Computed values

Compound  Space group  Case  Functional  Remark  Theoretical energy gap [eV]  experiment
HgMnSeTe  P3m1  -  DFT-HSE06  not the ground state; doubtful  0.28  -
beta-strontium bromide  Fm-3m  -  revPBE0  -  6.11  -
cesium hexafluoroosmate(V)  R-3m  sheared by +3.6% between the [1-100] and [11-20] axes  DFT-HSE06  -  3.70  -
Mg3N2  P63/mmc  -  optB88-vdW  -  1.25  Mg3N2 (Ia-3): band gap 2.8 eV
tetragonal diiron boride  -  8 GPa  r2SCAN+rVV10  -  0.00  Fe2B (I4/mcm) at ambient pressure: band gap 0 eV (a metal, no gap)
ClF3PdRb2  Amm2  -  ωB97X  -  8.99  -
chloromagnesite (magnesium dichloride)  -  -  optPBE-vdW  -  5.48  band gap 9.2 eV
Pb3S4Sn  P4/mmm  -  HISS  -  0.36  -